r²SCAN+rVV10 run on MnNiTe3 (Cm) finished: maximum local moment m_max = 3.87 Bohr magnetons, saturation magnetisation μ_0M_s = 0.00 T, Fermi-level spin polarization magnitude = 0.00 %, ferromagnetic stabilization energy relative to the lowest competing magnetic order = -9 meV per magnetic atom
r²SCAN+D4 run on antimony arsenide (C2/m) finished: K_0 = 25 GPa
DFT (r2SCAN) run on chalcopyrite ZnGeSb2 (I-42d), (001) surface (remark: may be polar) finished: E_surf = 0.6 J/m2
hybrid DFT (HSE06) run on ZrTa2O6 (P42/mnm) finished: calculated energy gap = 0.9 eV
r²SCAN+rVV10 run on FeNdTe3 (P-1) finished: ΔH_f = -0.9 eV/atom
r²SCAN+U run on VGa4O8 (C2/m) finished: mass per unit volume = 5.31 g/cm^3, energy relative to the most stable decomposition products = 0 meV atom⁻¹
DFT (r2SCAN) run on Sn2MgY3 (Cmcm) finished: maximum local moment m_max = 0.27 Bohr magnetons, saturation magnetisation μ_0M_s = 0.06 T, Fermi-level spin polarization magnitude = 40 %, ferromagnetic stabilization energy relative to the lowest competing magnetic order = 10 meV per magnetic atom
DFT (r2SCAN) run on Sc7Pd3H5 (P63mc) finished: mean atomic volume = 15 Å3/atom
DFT (r2SCAN) run on BiInO3 (C2/c), (11-1) surface (remark: perhaps lowered by a distortion) finished: E_surf = 0.9 J/m2
r²SCAN+rVV10 run on Ga3SbSe3 (R3m) finished: ΔH_f = -0.5 eV/atom
hybrid DFT (HSE06) run on SiB2O5 (Pbam) finished: calculated energy gap = 8.4 eV
r²SCAN+U run on Fe4BiSbO9 (Pmc2_1) finished: mean atomic volume = 14 Å3/atom
r²SCAN+rVV10 run on Au3RhSb2 (P2_1/m) finished: ΔH_f = -0.2 eV/atom
DFT (r2SCAN) run on VCuN2 (I-42d) finished: mean atomic volume = 11 Å3/atom
SCAN run on SrSiN2 (Cmce) finished: mass per unit volume = 4.38 g/cm^3
DFT (r2SCAN) run on Ca2MnTaO6 (P21/c) finished: mean atomic volume = 12 Å3/atom
DFT (r2SCAN) run on OsFeY (Pnma) finished: G-modulus = 46 GPa, elastic modulus = 123 GPa
r²SCAN with independent particles and G0W0's gap, where absorption reaches 1 per μm run on antimony pentoxide (C2/c), gap: G0W0, wavelength: 589, thickness: 500 (remark: by direct transitions alone, 0.23 eV above the indirect gap) finished: threshold energy hν for an absorption coefficient of 1 per micron = 3.16 eV
DFT (r2SCAN) run on vanadium dioxyfluoride (Cc) finished: mean atomic volume = 12 Å3/atom
DFT (r2SCAN) run on LiMnAs (P4/nmm) finished: maximum local moment m_max = 3.80 Bohr magnetons, saturation magnetisation μ_0M_s = 0.00 T; vs measured: ordered moment 3.72 μB (for Mn, at 1.6 K, by neutron diffraction, on a powder)
r²SCAN+rVV10 run on SnN2O6 (P2_1) finished: calculated minimum vertical gap between the valence and conduction bands = 1.78 eV
r²SCAN+D4 run on TiIBr (P3m1) (remark: the magnetic order is undecided) finished: net magnetic moment μ = 0.0 μ_B/atom
DFT (r2SCAN) run on WNbSrO6 (P4mm) finished: mass per unit volume = 6.33 g/cm^3, energy relative to the most stable decomposition products = 47 meV atom⁻¹, atomisation energy per atom = 6.53 eV/atom, Fermi-level density of states = 0.18 per eV per atom
r²SCAN+rVV10 run on TlRbBr4 (I4_1/a) finished: mass per unit volume = 4.54 g/cm^3, energy relative to the most stable decomposition products = 7 meV atom⁻¹, atomisation energy per atom = 2.60 eV/atom
DFT (r2SCAN) run on rock-salt InN (Fm-3m) finished: mean atomic volume = 13 Å3/atom; vs measured: InN (P63mc): volume 15.39 Å³/atom (diffraction)
hybrid DFT (HSE06) run on Au2SrO4 (I4_1/a) finished: calculated minimum vertical gap between the valence and conduction bands = 3.30 eV, calculated energy gap including spin-orbit interaction = 3.17 eV
r²SCAN+D4 run on Sb2Po2Te (R-3m) finished: net magnetic moment μ = 0.0 μ_B/atom
DFT (r2SCAN) run on ZnCu2V (P4/mmm) finished: mass per unit volume = 8.04 g/cm^3, energy relative to the most stable decomposition products = 16 meV atom⁻¹, atomisation energy per atom = 3.53 eV/atom, Fermi-level density of states = 0.42 per eV per atom
DFT (r2SCAN) run on Hf2Mn2Ba4O11 (P4_2/mmc) finished: mean atomic volume = 14 Å3/atom
hybrid DFT (HSE06) run on In4C4PH12ClF12 (Cm) finished: calculated minimum vertical gap between the valence and conduction bands = 3.82 eV, calculated energy gap including spin-orbit interaction = 3.81 eV
r²SCAN+U run on Mn3SrO4 (P-43m) finished: G-modulus = 18 GPa, elastic modulus = 52 GPa
r²SCAN+rVV10 run on RuIr2O7 (P21/c) finished: mass per unit volume = 9.48 g/cm^3, energy relative to the most stable decomposition products = 32 meV atom⁻¹, atomisation energy per atom = 5.13 eV/atom, Fermi-level density of states = 0.39 per eV per atom